Simulation summary

compound, space group, system, method, remark, result, measured
indium tin antimonide In4SnSb, P4/mmm, -, MS-PBEl, -, calculated energy band gap 0.00 eV, -
aluminum monoxycarbide, P-4m2, -, GGA-PBEsol, -, longitudinal wave velocity of the polycrystalline aggregate 9.542 km/s; polycrystalline shear wave velocity 5.486 km/s; Debye temperature from elastic constants 812.4 K, -
ordered SnSe0.5Te0.5, P4/nmm, -, PET-OMat-S (machine-learned potential), -, formation energy -0.35 eV/atom, -
TiIrBi intermetallic, F-43m, -, DFT-LDA, -, calculated energy band gap 0.61 eV, -
Zr2CrMnFe2 intermetallic, C2/m, -, r²SCAN+rVV10, doubtful, formation energy -0.09 eV/atom, -
WFeCoSi, F-43m, -, WC, -, magnetic moment per atom 0.60 Bohr magnetons per atom, -
K2SrLa3Ca6 intermetallic, I4mm, -, optB86b-vdW, -, calculated energy band gap 0.00 eV, -
L12 ZnPt3, Pm-3m, -, r²SCAN, -, volume 14.8 Å³ per atom, volume = 14.75 Å³/atom (diffraction)
NbPtGa intermetallic, F-43m, -, SCAN, -, formation energy -0.94 eV/atom, -
barium strontium rhenium oxide Ba2SrRe2O8, R-3m, -, GGA-PBEsol, not the ground state, formation energy -2.08 eV/atom, -
Cs2H2FCl3, Fmm2, -2.4% uniaxial strain parallel to [100], GGA-PBEsol, without LO-TO splitting, highest optical phonon frequency at Γ 2600 cm^-1, -
zinc hexafluorozirconate, R-3, +0.8% uniaxial strain parallel to [0001], GGA-PBEsol, -, a-axis length 5.660 Å; lattice constant c 14.06 Å; density 3.457 g/cm^3; average nearest-neighbor distance ⟨dNN⟩ 2.009 Å; minimum first-shell coordination distance d_min of Zr 2.007 Å; longest Zr bond length in the first coordination shell 2.007 Å, -
ordered Si0.75Ge0.25SSe, P1, -, DD-RSH-CAM, -, calculated energy band gap 3.81 eV, -
Ge3Si2C, I-4m2, external pressure of 2.5 GPa, GFN1-xTB (tight binding), -, DOS near EF (about ±0.2 eV) 0.051 states/eV per atom, -
RhTeS2, C2/m, +1.6% equibiaxial strain in (001), HSE, -, min. optical phonon freq. at Γ (imag. as negative) 23.48 cm^-1, -
ordered ZrW0.5Mo1.5, R-3m, -, EAM (force field), -, C44 94.20 GPa; VRH Poisson's ratio 0.317; longitudinal wave velocity of the polycrystalline aggregate 5.876 km/s; polycrystalline shear wave velocity 3.041 km/s; Debye temperature from elastic constants 384.9 K, -